We ran DFT (PBE) on a (110)-oriented Au surface (8.7 Å slab) and found that its work function φ is 5.0 eV. When it is measured, the work function is 5.37 eV (fcc, (110) face).

We ran DFT (PBE) on a (110)-oriented TiTaSi4 surface (space group C2/m) (6.9 Å slab) and found that its work function φ is 3.7 eV.

We ran DFT (PBEsol) on a (110)-oriented TaOs2Al surface (space group Fm-3m) (6.5 Å slab) and found that its work function φ is 4.9 eV.

When a (111)-oriented Nb surface (13.2 Å slab) is calculated with DFT (PBE), the work function φ is 3.9 eV. Experiment gives it a work function of 4.36 eV (bcc, single crystal, (111) face).

When a (10-11)-oriented Mo2N surface (space group R-3m) (12.2 Å slab) is calculated with DFT (PBE), the work function φ is 3.9 eV. Measurements on Mo2N (phase not stated) find a work function of 5.33 eV.

We ran DFT (PBEsol) on the (001) surface of ReSi (space group P213) (9.5 Å film) and found that its work function φ is 4.6 eV.

We ran DFT (PBEsol) on a (11-20)-oriented AlCu surface (space group P-6m2) (5.5 Å slab) and found that its work function φ is 4.1 eV.

We ran DFT (PBE) on a (11-20)-oriented TaWCO surface (space group P3m1) (4.5 Å slab) and found that its work function φ is 4.4 eV.